How well do first-principles methods describe C14S4F8 (P21/c)?

Volume
- calculated, r2SCAN+D4: 13.67 Å³/atom
- calculated, r2SCAN+rVV10: 13.31 Å³/atom
- lab: 14.04 Å³/atom (293 K, diffraction)